{"formula": "Cs2BaCaSb2", "sg": "Pccm", "xc": "r²SCAN+rVV10", "volume per atom [Å3/atom]": 47}
{"formula": "TlLuSe2", "sg": "P63/mmc", "xc": "vdW-DF-cx", "volume per atom [Å3/atom]": 27}
{"formula": "Dy2PdHg", "sg": "Fm-3m", "xc": "DFT (PBE)", "volume per atom [Å3/atom]": 24}
{"formula": "BaCu2As2", "sg": "I4/mmm", "xc": "DFT (PBEsol)", "volume per atom [Å3/atom]": 20}
{"formula": "CaIr2As2", "sg": "P4/nmm", "xc": "r²SCAN+rVV10", "volume per atom [Å3/atom]": 18}
{"formula": "Cs2KCd3", "sg": "P63/mmc", "xc": "DFT (r2SCAN)", "volume per atom [Å3/atom]": 46}
{"formula": "B8O11Cl2", "sg": "Cmc21", "xc": "r²SCAN+rVV10", "volume per atom [Å3/atom]": 9}
{"formula": "Fe2(BO3)(CO3)", "sg": "R32", "xc": "DFT (r2SCAN)", "volume per atom [Å3/atom]": 9}
{"formula": "C14 ZrMn2", "sg": "P63/mmc", "case": "non-spin-polarized", "xc": "DFT (r2SCAN)", "volume per atom [Å3/atom]": 14}
{"formula": "CsNaSe", "sg": "P4/nmm", "xc": "DFT (PBE)", "volume per atom [Å3/atom]": 35, "expt.": "volume = 33.56 Å³/atom (diffraction)"}
{"formula": "Na4CrSe2Br3", "sg": "R-3m", "xc": "DFT (r2SCAN)", "volume per atom [Å3/atom]": 23}
{"formula": "LiMnScSe3", "sg": "P6322", "xc": "r²SCAN+rVV10", "volume per atom [Å3/atom]": 20}
{"formula": "SrAg4Si2", "sg": "Cmmm", "xc": "DFT (r2SCAN)", "volume per atom [Å3/atom]": 19}
{"formula": "La2ScAlO6", "sg": "C2/m", "xc": "DFT (r2SCAN)", "volume per atom [Å3/atom]": 12}
{"formula": "Gd2OsB6", "sg": "Pmma", "xc": "DFT (PBE)", "volume per atom [Å3/atom]": 11}
{"formula": "VP2O7", "sg": "C2/c", "xc": "r²SCAN+U", "volume per atom [Å3/atom]": 12, "expt.": "volume = 12.21 Å³/atom (diffraction)"}